formula; symmetry; case; functional; remark; phonon-limited in-plane resistivity ρ_ab at 300 K [micro-ohm cm]; phonon contribution to the c-axis resistivity at 300 K [micro-ohm cm]; electron-phonon coupling constant λ; electron mean free path at 300 K [nm]; observed
ZrHfSn; P4/nmm; -; DFT (r2SCAN); -; 31.67; 146.4; 0.497; 3.987; -
tetragonal CuAuMg₄; I422, tetragonal; -; DFT (r2SCAN); -; 5.502; 6.964; 0.261; 20.19; -
rhombohedral Au₂SiSb; R3m, rhombohedral; using the Au₂GaSb cell parameters; DFT (PBEsol); -; 29.21; 33.41; 1.324; 3.334; -
hexagonal CuPt₂; P6₃/mmc, hexagonal; -; DFT (r2SCAN); -; 5.845; 9.919; 0.300; 9.895; -
hexagonal In₃Rh₂Sc₃; P6̄2m, hexagonal; -; DFT (PBEsol); -; 31.67; 19.28; 0.408; 5.315; -
rhombohedral PdHf₂N; R3m, rhombohedral; -; DFT (r2SCAN); -; 47.66; 224.6; 0.729; 2.732; -
tetragonal RuLaGe; P4/nmm, tetragonal; -; DFT (r2SCAN); -; 81.99; 57.11; 0.602; 2.325; -
tetragonal SnNi₅Sb; P4/mmm, tetragonal; -; DFT (r2SCAN); -; 18.82; 12.87; 0.221; 8.836; -
ZrHf2B6; P6/mmm; -; DFT (r2SCAN); -; 4.837; 5.823; 0.132; 45.45; -
trigonal Nb₅HfC₃N₃; P3m1, trigonal; -; DFT (r2SCAN); -; 74.26; 66.19; 0.489; 3.706; -
Pd2Si; P4/nmm; -; DFT (r2SCAN); -; 19.00; 21.93; 0.225; 16.03; "Pd2Si (Fe2P type, P-62m): resistivity 18.9 μΩ cm (single crystal, in the basal plane, 298 K); Pd2Si (P-62m): resistivity 13.73 μΩ cm (single crystal, along c, 293 K)"
rhombohedral GaHf₂C; R3̄m, rhombohedral; -; DFT (r2SCAN); -; 13.57; 44.68; 0.317; 10.00; -
trigonal Ni₂SrAs₂; P3̄m1, trigonal; -; DFT (r2SCAN); -; 14.24; 32.75; 0.328; 7.966; -
hexagonal Al₆TiSc; P6̄m2, hexagonal; -; DFT (r2SCAN); -; 20.22; 25.03; 0.282; 8.972; -
hexagonal AlTi₂N; P6₃/mmc, hexagonal; -; DFT (r2SCAN); -; 16.14; 24.25; 0.280; 8.155; resistivity 39 μΩ cm (295 K)
tetragonal RuZr₂Ta₂; I4/mmm, tetragonal; using the Ta₂Nb₂Ru cell parameters; DFT (PBEsol); -; 19.74; 52.07; 0.799; 3.337; -
rhombohedral CuPt₃Y₂; R3̄m, rhombohedral; using the Y₂Ru₃Cu cell parameters; DFT (r2SCAN); -; 45.90; 22.71; 0.482; 4.116; -
tetragonal GaMoW; I4mm, tetragonal; -; DFT (r2SCAN); doubtful; 78.72; 47.79; 1.924; 2.006; -
tetragonal Cu₂AlIr; P4mm, tetragonal; -; DFT (r2SCAN); -; 6.735; 16.54; 0.196; 16.45; -
hexagonal Al₃CuSc₃Si₂; P6̄2m, hexagonal; -; DFT (r2SCAN); -; 24.53; 50.13; 0.361; 6.583; -
W2GaSi3; P4mm; -; DFT (r2SCAN); -; 17.20; 52.99; 0.256; 8.690; -
tetragonal InNb₃; P4/mmm, tetragonal; -; DFT (PBEsol); -; 22.37; 35.65; 0.358; 6.155; -
tetragonal LaB₂C₂; I4/mcm, tetragonal; -; DFT (PBEsol); -; 11.40; 19.92; 0.312; 13.98; -
tetragonal Pd₄Sc₃Y; P4/mmm, tetragonal; -; DFT (PBEsol); -; 14.51; 15.42; 0.426; 6.152; -
tetragonal Mo₃Nb₂W; P4/mmm, tetragonal; -; DFT (r2SCAN); -; 4.587; 5.860; 0.258; 17.36; -
tetragonal NiLuSiN; P4/nmm, tetragonal; -; DFT (r2SCAN); -; 25.99; 27.84; 0.325; 7.830; -
tetragonal Cu₅Rh; P4/mmm, tetragonal; -; DFT (r2SCAN); -; 6.037; 10.94; 0.240; 14.37; -
tetragonal Pt₃Rh; P4/mmm, tetragonal; -; DFT (PBEsol); -; 9.297; 10.49; 0.512; 4.605; -
Ti2NbTa3N6; R3; on the lattice of Ti2NbMo3N6; DFT (PBEsol); -; 12.52; 27.30; 0.307; 8.270; -
tetragonal AgPdPtSi; P4mm, tetragonal; -; DFT (r2SCAN); -; 8.443; 8.024; 0.272; 17.39; -
SrMg3Ag2; P6/mmm; -; DFT (r2SCAN); -; 13.36; 7.242; 0.347; 12.52; -
trigonal NbTaTiC₃; P3̄m1, trigonal; -; DFT (r2SCAN); -; 24.14; 25.99; 0.694; 4.361; -